First-principles data

tetragonal Pb$_{2}$SnS$_{2}$Te in I4mm | GGA-PBE | calculated band gap 0.67 eV
cubic KBH4 in F-43m, +1% uniaxial strain along [110] | HSE06@PBE | calculated band gap 7.44 eV
chalcopyrite beryllium silicon nitride in I$\bar{4}$2d, ε_[001] = +0.8%, uniaxial | HSE06@PBE | calculated band gap 4.92 eV
monoclinic Sc$_{3}$In$_{2}$Al$_{3}$N$_{8}$ in Cm, ordered Cm structure with 67% unlike-atom pairs | HSEsol | calculated band gap 2.85 eV
rhombohedral Li$_{2}$TaNbO$_{6}$ in R3, ordered R3 structure with 54% unlike-atom pairs | RPBE | calculated band gap 2.89 eV
trigonal Cd$_{3}$SeTe$_{2}$ in P3m1 | GGA-PBEsol | calculated band gap 0.21 eV
trigonal MoVS$_{3}$Se in P3m1 | PBE+D3(BJ) | calculated band gap 0.00 eV
monoclinic W$_{3}$MoGeSi$_{7}$ in Cm | r²SCAN | calculated band gap 0.00 eV
tetragonal zircon BiVO4 in I41/amd, -2.4% uniaxial strain along [110] | DFT-LDA | calculated band gap 2.44 eV
trigonal CdSiN$_{2}$ in P3m1 | PBE+D3(BJ) | calculated band gap 0.00 eV
monoclinic scandium orthotantalate in Pc, at a pressure of 6 GPa | vdW-DF-C09 | calculated band gap 3.37 eV
rhombohedral InAl$_{2}$GaS$_{6}$ in R3 | AM05 | calculated band gap 1.84 eV
trigonal V$_{3}$S$_{4}$Se$_{2}$ in P$\bar{3}$m1 | PBE+D2 | calculated band gap 0.00 eV
alpha-quartz SiO2 in P3121, at 20 GPa | HSE06@PBE | calculated band gap 8.53 eV [observed: SiO2 (quartz, P3121) at ambient pressure: band gap = 9.0 eV (approximate)]
LuGa3O6 in Cm, +2.4% biaxial strain in the (010) plane | PBE+D3(BJ) | calculated band gap 1.91 eV
Lu$_{2}$CdS$_{4}$ thiospinel | HSE | calculated band gap 2.22 eV [observed: band gap = 2.5 eV (powder, 300 K, optical)]
SrHCl in P63/mmc | RPBE | calculated band gap 4.21 eV
LaTe$_{2}$I$_{2}$, sheet, in the unit cell of HfTe$_{2}$I$_{2}$ | HSE06@PBE | calculated band gap 0.97 eV
HfSi6C7 in R3m | GFN1-xTB (tight binding) | calculated band gap 1.51 eV
tetragonal Ag$_{2}$TlSe$_{2}$ in I4/mmm | GGA-PBEsol | calculated band gap 0.00 eV
trigonal HgZn$_{2}$S$_{2}$Se in P3m1 | TASK | calculated band gap 0.68 eV
2H-aluminum monophosphide | GW (G0W0@PBE) | calculated band gap 2.77 eV [observed: AlP (F-43m): band gap = 2.45 eV (300 K)]
monoclinic GaInY$_{2}$N$_{4}$ in P2/m | GW (G0W0@PBE) | calculated band gap 2.38 eV
rhombohedral CdMgC$_{2}$S$_{6}$ in R$\bar{3}$, +1% biaxial strain in (0001), no Poisson relaxation | revTPSS | calculated band gap 1.05 eV